Calculated properties

CuInSn in P3m1, No. 156 by DFT-PBE → volume 22.1 Å³ per atom
NiWO4 in P2/c, -2.4% uniaxial strain along [001] by DFT-PBEsol → volume 10.3 Å³ per atom [lab value: unstrained NiWO4 (P2/c): volume 10.65 Å³/atom (diffraction)]
SnSi7 in Amm2 by DFT-PBEsol → volume 21.6 Å³ per atom
AgGaOS in Pmm2, No. 25 by PW91 → volume 18.0 Å³ per atom
Ga2TeSe in P-3m1, No. 164, +1.5% uniaxial strain along [1-100] by MACE-MPA-0+D3(BJ) (machine-learned potential) → volume 27.2 Å³ per atom
CdAl4 in R-3m, No. 166, +1% uniaxial strain along [11-20] by SevenNet-l3i5 (machine-learned potential) → volume 18.4 Å³ per atom
NbAs in I41md by PET-OMAD-S (machine-learned potential) → volume 17.2 Å³ per atom [lab value: volume 17.39 Å³/atom (diffraction)]
Zn6WTeN8 in Pm, No. 6, +2.4% uniaxial strain along [001] by DFT-PBE → volume 13.1 Å³ per atom